Calculated properties

At the DFT (r2SCAN) level, Ba2ThS4 [I-42d] shows a shear modulus of 21 GPa and a Young's modulus of 56 GPa.
According to DFT (r2SCAN), Ba24Cr7MoO48 [Cm] has a shear modulus of 16 GPa and a Young's modulus of 41 GPa.
According to r2SCAN+rVV10, RbNa2Ag3P2 [R-3m] has a shear modulus of 19 GPa and a Young's modulus of 48 GPa.
At the r2SCAN+rVV10 level, Al2MoO6 [P4_2/mnm] shows a shear modulus of 135 GPa and a Young's modulus of 342 GPa.
At the r2SCAN+rVV10 level, F10O2Te2Xe [P2_1/c] shows a shear modulus of 7 GPa and a Young's modulus of 19 GPa.
At the DFT (r2SCAN) level, Hf2GeSb3 [P-4m2] shows a shear modulus of 50 GPa and a Young's modulus of 128 GPa.
At the r2SCAN+rVV10 level, K5AuCl4 [C2/m] shows a shear modulus of 10 GPa and a Young's modulus of 25 GPa.
According to DFT (r2SCAN), O7Si2Sn2 [P-1] has a shear modulus of 54 GPa and a Young's modulus of 137 GPa.
At the DFT (r2SCAN) level, RhSi2Sr [P2_1/m] shows a shear modulus of 59 GPa and a Young's modulus of 148 GPa.
According to r2SCAN+rVV10, Se4Ti3 [P6_3/m] has a shear modulus of 47 GPa and a Young's modulus of 113 GPa.
At the r2SCAN+U level, Ag2CuCoO4 [P2/m] shows a shear modulus of 50 GPa and a Young's modulus of 136 GPa.
According to r2SCAN+U, O6PbSrTi2 [Amm2] has a shear modulus of 70 GPa and a Young's modulus of 174 GPa.
At the DFT (r2SCAN) level, Ca2Rh3 [Cmce] shows a shear modulus of 29 GPa and a Young's modulus of 78 GPa.
At the DFT (r2SCAN) level, O4ScV2 [I4_1/amd] shows a shear modulus of 48 GPa and a Young's modulus of 133 GPa.
At the DFT (r2SCAN) level, Pd16AuSe31 [P1] shows a shear modulus of 28 GPa and a Young's modulus of 71 GPa.
As measured, O3SrTi (Pm-3m) has a shear modulus of 115 GPa and a Young's modulus of 285 GPa. At the DFT (r2SCAN) level, cubic O3SrTi shows a shear modulus of 122 GPa and a Young's modulus of 302 GPa.
According to r2SCAN+rVV10, OSeSrZn [P6_3mc] has a shear modulus of 32 GPa and a Young's modulus of 82 GPa.
According to r2SCAN+rVV10, Ga2MgN4Si [Pmn2_1] has a shear modulus of 112 GPa and a Young's modulus of 282 GPa.
According to r2SCAN+rVV10, IrMnO4 [I4_1md] has a shear modulus of 108 GPa and a Young's modulus of 286 GPa.
According to DFT (r2SCAN), Cu2S2SnTe [Imm2] has a shear modulus of 27 GPa and a Young's modulus of 71 GPa.
At the DFT (r2SCAN) level, HoPdSn [P-62m] shows a shear modulus of 49 GPa and a Young's modulus of 128 GPa.
At the DFT (r2SCAN) level, Rh36Sn23Zr [R3] shows a shear modulus of 48 GPa and a Young's modulus of 132 GPa.
According to r2SCAN+rVV10, BaGe4O9 [P321] has a shear modulus of 49 GPa and a Young's modulus of 127 GPa.
At the DFT (r2SCAN) level, N48OsSc16W15 [P1] shows a shear modulus of 77 GPa and a Young's modulus of 204 GPa.